Calculated properties

Ge<sub>4</sub>P<sub>6</sub>Ra<sub>3</sub> (space group No. 11) / r2SCAN meta-GGA / atomic volume: 27 Å³ per atom
FeSbS (space group P21/c) / r2SCAN meta-GGA / atomic volume: 16 Å³ per atom; vs lab value: volume 16.59 Å³/atom (diffraction)
LaNb2Os2 (space group I4/mmm) / GGA-PBEsol / atomic volume: 21 Å³ per atom
As<sub>2</sub>Zr<sub>3</sub> (space group No. 62) / r2SCAN meta-GGA / atomic volume: 20 Å³ per atom
BaLaMgO<sub>6</sub>Ru (space group No. 146) / r²SCAN+rVV10 / atomic volume: 13 Å³ per atom
ordered Ga<sub>0.25</sub>Al<sub>0.75</sub>Sb (space group No. 215) / r²SCAN+rVV10 / atomic volume: 29 Å³ per atom
OSr<sub>2</sub>Te (space group No. 129) / r2SCAN meta-GGA / atomic volume: 27 Å³ per atom
AgGaMg<sub>2</sub>Te<sub>4</sub> (space group No. 121) / r2SCAN meta-GGA / atomic volume: 32 Å³ per atom